Computed values

[LDA] ScGaAl2O6 in R3: average electron effective mass = 0.49 mₑ
[r²SCAN] KInTe2 in I4/mcm, neutral antisite K on the In sublattice (K_{In}), supercell size: 32 atoms, reference: pure elements: ΔEf = 1.48 eV
[r²SCAN] MnNiAs in F-43m, (110) surface, 6.0 Å film: vacuum work function = 4.49 eV
[PBE] ScIr3, (111)-cut slab, ~9 Å thick, outermost Sc replaced by La (remark: doubtful): DOS within ~0.2 eV of EF = 0.802 states/eV per atom
[r²SCAN] TaSiC2(11-20) in P3m1, 6.4 Å thick film (remark: doubtful: it includes the strain energy of another functional's geometry): surface energy γ = 2.16 J/m²
[PBEsol+D3] wurtzite GaN in P63mc, (10-10) surface, 11.0 Å film: CBM depth below vacuum = 4.41 eV; vs lab value: electron affinity 4.06 eV ((10-10) face, scanning tunnelling spectroscopy in vacuum)
[r²SCAN] Al2TeSe, sheet (remark: doubtful): VBM depth below vacuum = 5.59 eV
[PET-OMat-S (machine-learned potential)] In4GaSb3As2 in Cm: E_f = -0.16 eV/atom